Calculated properties

| Compound | Symmetry | Case | lab value | Method | Remark | Calculated band gap [eV] |
|---|---|---|---|---|---|---|
| Ti2Zn3Sb4 | P-43m | external pressure of 1 GPa | - | rSCAN | - | 0.00 |
| α-PbO2-type SnO2 | - | -0.75% uniaxial strain parallel to [100] | SnO2 (Pbcn): band gap 3.74 eV (film, optical transmission) | HSE03 | - | 2.84 |
| Cr2Fe2C | P4/mmm | -1% uniaxial strain parallel to [001] | - | LAK | doubtful | 0.00 |
| GeSi3 | P2/m | +2.4% biaxial strain in the (001) plane | - | HSE06@PBE | doubtful: the step to a band edge, which was taken from another method's bands, may not hold here | 0.37 |
| Hf2TiN3 | C2/m | C2/m order | - | WC | - | 0.00 |
| LaScSi2O7 | C2 | - | - | HSE06 | - | 6.57 |
| Zn3S2Se | P3m1 | - | - | B3LYP | - | 2.71 |
| AgBiS2 | R-3m | - | AgBiS2 (cubic distorted rocksalt, Fm-3m): optical gap 0.9 eV (bulk) | HSE06@PBE | - | 1.18 |
| gamma-CuBr | - | -0.8% uniaxial strain parallel to [110] | unstrained CuBr (cubic, F-43m): band gap 2.94 eV (293 K) | BLYP | - | 0.77 |
| InAlSb2 | Pmc21 | - | - | r2SCAN+D3(BJ) | - | 0.91 |
| YSeH | P-6m2 | - | - | r2SCAN+rVV10 | - | 2.04 |
| Pb6SSe2Te3 | C2/m | - | - | LAK | - | 1.05 |
| Cd2Na | P63/mmc | external pressure of 6 GPa | - | PBE | - | 0.00 |
| InGa3Se4 | P3m1 | - | - | HSE06@PBE | - | 1.30 |
| cubic BaTiO3 | - | +1.5% uniaxial strain parallel to [001] | unstrained BaTiO3 (Pm-3m): band gap 3.41 eV (thermal gap from high-temperature equilibrium conductivity (above 600 C), conductivity minimum vs PO2) | WC | - | 1.73 |
| AlInGa2O6 | P-3m1 | - | - | r2SCAN | - | 2.81 |
| SnSi3Ge4 | Pmm2 | -4.5% biaxial strain in the (001) plane, other dimensions held | - | r2SCAN | doubtful: the gap is so narrow that the bands may be crossed or inverted | 0.10 |
| GeSc2Se2Te2 | Imm2 | - | - | PBEsol | - | 0.00 |
| otavite (CdCO3) | R-3c | +1.5% biaxial strain in the (10-10) plane | - | MS2 | - | 3.02 |
| Sn2GeSiO8 | C2/m | - | - | PBE | - | 1.77 |
| WMoS3Se | Cm | (100) in-plane biaxial strain of -3% | - | GFN1-xTB (tight binding) | - | 1.48 |
| MgZr2N3Cl | P4/mmm | - | - | AM05 | - | 0.00 |
| KRbAu2O4 | Amm2 | - | - | HSE06@PBE | - | 3.18 |
| PbS | - | ultrathin sheet, cell parameters taken from SnS | - | PBE | - | 1.26 |
| B31 MnP | - | +1.5% uniaxial strain parallel to [010] | unstrained MnP (Pnma): band gap 0 eV (a metal, no gap) | PBE | - | 0.00 |
| Ba5As3H | P63/mcm | cell parameters taken from Sr5As3H | - | LDA | - | 0.37 |
| rock-salt BaSe | - | +1.5% biaxial strain in (001), no Poisson relaxation | unstrained BaSe (NaCl type, Fm-3m): band gap 3.42 eV (single crystal, 2 K, indirect, X conduction band to Gamma valence band) | r2SCAN+D3(BJ) | - | 2.32 |
| SnSe2O6 | P21/c | - | - | PBE0+D3(BJ)-ATM | - | 5.24 |
| SnS2 | Fd-3m | - | SnS2 (P-3m1): band gap 2.28 eV (single crystal, XPS and inverse photoemission) | PBE0@PBE | - | 2.70 |
| Ba2SnPbO6 | Fm-3m | -2% biaxial strain in the (001) plane | - | HSE06 | - | 0.70 |
| Na2ClI | Amm2 | - | - | PW91 | - | 3.16 |
| HgZn2S3 | P63mc | - | - | PBE | - | 0.64 |